First-principles data

| Compound | Space group | Case | Method | Remark | Result | measured |
|---|---|---|---|---|---|---|
| rutile GeO2 | No. 136 | (100) surface plane, 11.1 Å film | HSE06@PBE | - | calculated bandgap 3.8 eV | bulk GeO2 (rutile, P42/mnm): optical gap 5.35 eV (direct-allowed transition) |
| B2NP | No. 160 | (11-20) surface plane, 8.7 Å film | HSE06 | - | calculated direct band gap 2.018 eV | - |
| SiSn | No. 186 | - | PBE | - | formation energy 0.2 eV atom⁻¹ | - |
| B3In2Sc9Sn | No. 164 | - | PW91 | - | calculated bandgap 0.0 eV | - |
| C2NbV | No. 187 | N substituting for C, 1 in 18 | r²SCAN | - | average DOS within approximately ±0.4 eV of the Fermi level 0.505 states/eV per atom; spin polarisation in the vicinity of the Fermi level 6.49 %; maximum local spin moment 0.675 Bohr magnetons | - |
| AlInN3Sc | No. 156 | Pb substituting for In, 1 in 4 | LDA | - | a-axis length 3.116 angstrom; lattice constant c 7.652 angstrom; average distance from the dopant site to its 6 nearest neighbors 2.364 angstrom; ΔV_atom/V_atom 2.425 % | - |
| Fe2Ni3 | No. 166 | (10-11) surface plane, 6.4 Å film | EAM (force field) | - | specific surface energy 1.9 J/m^2 | - |
| LaLiSb2 | No. 129 | - | vdW-DF-cx | doubtful: it includes the strain energy of another functional's geometry | formation energy -0.9 eV atom⁻¹ | - |
| C5Hf2Ta3 | No. 139 | (110) surface plane, 6.8 Å film | PBE | - | work function φ 3.4 eV | - |
| tetragonal Ba2Cu3O6Y | - | - | MACE-MPA-0 (machine-learned potential) | - | formation energy -2.0 eV atom⁻¹ | - |
| Ge5Si2Sn | No. 156 | - | GFN1-xTB (tight binding) | - | average DOS within approximately ±0.4 eV of the Fermi level 0.125 states/eV per atom | - |
| SSeW | No. 160 | two-dimensional (2D) nanosheet, 2 layers | HSE06@PBE | - | calculated direct band gap 1.782 eV | SSeW (alloy, P63/mmc): optical gap 1.77 eV (1 layer, micro-photoluminescence peak) |
| HfO6PbSrTi | No. 82 | - | SevenNet-l3i5 (machine-learned potential) | - | volume 13 Å³/atom | - |
| Mg3N8Si4Zn | No. 1 | - | B3LYP | - | calculated bandgap 5.7 eV | - |
| Ge2Se3Sn2Te | No. 6 | - | PBE0@PBE | doubtful: the k-points may have missed a band edge, or a crossing of bands | calculated bandgap 1.2 eV | - |
| Br3CsI3Mg2Rb | No. 187 | - | RPBE | - | formation energy -1.5 eV atom⁻¹ | - |
| PdSi2Ti | No. 26 | - | optB88-vdW | - | average DOS within approximately ±0.2 eV of the Fermi level 0.410 states/eV per atom | - |
| CuPt-ordered GaAlAs2 | R3m | neutral Ga-on-As antisite (next to 1 Al and 3 Ga), 64-atom cell | r²SCAN | - | net spin magnetic moment per cell 2 Bohr magnetons; maximum local spin moment 0.186 Bohr magnetons | - |
| Ga4Al2AsN3P2 | C2 | - | PBE | - | Ga2AlAs2P–Ga2AlN2P mixing energy (I-4m2 endmembers as reference) 88.55 meV/atom | - |
| Bi2Se4Zn | No. 166 | two-dimensional (2D) nanosheet, 1 layer | PBE+D3(BJ) | - | ionisation energy 5.5 eV | - |
| RuSi | P212121 | Ga substituting for Si, under +1.5% of biaxial strain in the (001) plane, 1 in 16 | PBEsol | - | a-axis length 4.627 angstrom; b-axis lattice constant 4.760 angstrom; lattice constant c 4.760 angstrom; average distance from the dopant site to its 13 nearest neighbors 2.731 angstrom; ΔV_atom/V_atom 0.198 % | - |
| Al5As6In2P | No. 8 | - | PBE | - | a-axis length 13.63 angstrom; b-axis lattice constant 4.115 angstrom; lattice constant c 12.38 angstrom; ρ 4.063 g/cm3; average nearest-neighbor distance 2.483 angstrom; interaxial angle β in the conventional cell 95.76 ° | - |
| AsGa5P4 | No. 8 | Sn substituting for Ga (site 2 of 5), 1 in 15 | PBEsol | - | a-axis length 12.92 angstrom; b-axis lattice constant 3.909 angstrom; lattice constant c 9.531 angstrom; average distance from the dopant site to its 4 nearest neighbors 2.539 angstrom; ΔV_atom/V_atom 1.992 % | - |
| TiWNi2 | P4/mmm | - | r2SCAN+rVV10 | - | calculated bandgap 0.0 eV | - |